First-principles data

[DFT (PBEsol)] lithium silver sulfide LiAgS (space group F-43m) (remark: doubtful: the gap is so narrow that the bands may be inverted): directional harmonic mean hole mass ⟨1/mh*⟩⁻¹ = 0.140 m_0
[PBEsol+D3(BJ)] As4Se5 (space group P21/m) (remark: doubtful: it includes the strain energy of another functional's geometry): enthalpy of formation = 0.05 eV atom⁻¹
[DFT (PBEsol)] V-Rh-Zn-In compound V4Rh4Zn3In (space group I4mm): enthalpy of formation = -0.31 eV atom⁻¹
[SevenNet-l3i5 (machine-learned potential)] Mg5S4Se (space group R3m): second-order elastic constant C44 = 15.64 GPa, νH = 0.346, polycrystalline longitudinal sound velocity = 5.866 km/s, transverse acoustic velocity vT in polycrystalline form = 2.845 km/s, elastic-constant Debye temperature TD = 330.7 K
[r²SCAN+rVV10] hafnium tin vanadium selenide Hf2SnVSe8 (space group P3m1): volume = 24.4 Å³/atom
[DFT-LDA] Ti2SiN (space group P63/mmc): density of states N(E) averaged over approximately EF ± 0.2 eV = 0.357 states/eV per atom
[MS-PBEl] Ir-Pd-Pt compound Ir8PdPt (space group P4/m): density of states N(E) averaged over approximately EF ± 0.4 eV = 1.015 states/eV per atom, energy of mixing ΔE_mix (reference states: Ir4Pt and Ir4Pd, both in space group I4/m) = -0.648 meV atom⁻¹
[PBEsol0] α-tin selenide (space group Pnma), +1.6% uniaxial strain along [100], other dimensions held: calculated band gap = 1.61 eV [lab value: unstrained SnSe (orthorhombic (GeS-type, Pnma)): band gap 0.99 eV (single crystal, 20 K, x-polarised optical absorption)]
[HSE06 hybrid DFT] scandium cadmium aluminum oxide ScCd3AlO6 (space group R3m) (remark: without LO-TO splitting): top zone-centre optical mode = 729 cm^-1
[r2SCAN meta-GGA] Hf-Rh compound Hf2Rh (space group P-3m1): lowest optical phonon frequency at Γ (imaginary shown as negative) = 85.40 cm^-1
[DFT (PBEsol)] bismuth oxide Bi4O7 (space group P-1), -1% biaxial strain in the (001) plane (remark: without LO-TO splitting): top zone-centre optical mode = 624 cm^-1
[MACE-MPA-0 (machine-learned potential)] ScZn2SbS6 (space group R3): volume = 20.3 Å³/atom
[DFT (PBEsol)] barium zirconium lead oxide Ba3Zr2PbO9 (space group P-3m1), -0.75% biaxial strain in the (0001) plane (remark: without LO-TO splitting): top zone-centre optical mode = 783 cm^-1
[PBEsol+D3] rock-salt strontium oxide (space group Fm-3m), +2.4% biaxial strain in the (110) plane, other dimensions held: calculated direct band gap = 3.273 eV [lab value: SrO (Fm-3m): smallest direct gap 5.79 eV (at X, at an unstated temperature, by optical measurements, on a single crystal)]
[rVV10] LuBrI2 (space group P21/m), +0.75% biaxial strain in the (010) plane: calculated band gap = 2.31 eV
[vdW-DF2] Cs2GeCl5Br (space group I4mm): average electron effective mass = 0.51 m_0